First-principles data

r2SCAN+rVV10 run on marcasite-type NiSe2 in Pnnm finished: formation energy per atom = -0.3 eV per atom; vs experiment: NiSe2 (Pa-3): formation enthalpy -108.78 kJ/mol
HSE06 run on Hg2MgZnSe4 in I-4 finished: formation energy per atom = -0.7 eV per atom
r2SCAN run on Ti3Ir3Si2Ge in P-6 finished: formation energy per atom = -1.0 eV per atom
WC run on Lu3In3Te2Se4 in P1 (remark: doubtful: it includes the strain energy of another functional's geometry) finished: formation energy per atom = -1.1 eV per atom
r2SCAN run on BaMg3 in P6_3/mmc (remark: doubtful: it includes the strain energy of another functional's geometry) finished: formation energy per atom = 0.0 eV per atom
PBEsol run on CdZn3O4 in I-42m finished: formation energy per atom = -1.3 eV per atom
PBEsol run on Sr2Ni2Pd4Sn in C2 finished: formation energy per atom = -0.4 eV per atom
rVV10 run on InSbTe2 in P2_1/m finished: formation energy per atom = -0.2 eV per atom
WC run on LiCu2TaS4 in P-42m finished: formation energy per atom = -0.8 eV per atom
MACE-MPA-0 (machine-learned potential) run on Cs2AgAuBr6 in I4/mmm finished: formation energy per atom = -1.1 eV per atom
N12 run on PtCu5Ni in P1 (remark: doubtful: it includes the strain energy of another functional's geometry) finished: formation energy per atom = -0.1 eV per atom
r2SCAN run on Ba3Cu2Si4 in C2/m finished: formation energy per atom = -0.4 eV per atom
LDA run on LiNbO3-type MgTiO3 in R3c (remark: doubtful: it includes the strain energy of another functional's geometry) finished: formation energy per atom = -3.3 eV per atom; vs experiment: MgTiO3 (R-3): formation enthalpy -1570 kJ/mol (298 K, Kubaschewski's thermochemical tables)
PET-MAD-S 1.6 (machine-learned potential) run on Sc5Pt4Ga in P4/mmm finished: formation energy per atom = -1.2 eV per atom
HSE06 run on MgCu2SiS4 in I-42m finished: formation energy per atom = -0.9 eV per atom
SG4 run on BaPt in P63/mmc finished: formation energy per atom = -0.7 eV per atom
HSE06 run on TaNb3Ru12 in Im-3m finished: formation energy per atom = -0.2 eV per atom
MS2 run on Ca2NH in Fd-3m finished: formation energy per atom = -0.9 eV per atom
r2SCAN run on Hf5BN4 in I4/m finished: formation energy per atom = -1.8 eV per atom
r2SCAN+D3(BJ) run on ScIBr in P21/m finished: formation energy per atom = -1.7 eV per atom
HSE06 run on Y4Sb3Te in Cmmm (remark: doubtful: it includes the strain energy of another functional's geometry) finished: formation energy per atom = -1.5 eV per atom
HSE06+D3(BJ) run on TaSn3S4Se4 in Pm, sheet, 1 ML (remark: doubtful: it includes the strain energy of another functional's geometry) finished: formation energy per atom = -0.5 eV per atom
SOGGA run on LiSbO2 in P21/m finished: formation energy per atom = -1.6 eV per atom
HSE06 run on ZrRhAs in P-62m (remark: doubtful: it includes the strain energy of another functional's geometry) finished: formation energy per atom = -1.3 eV per atom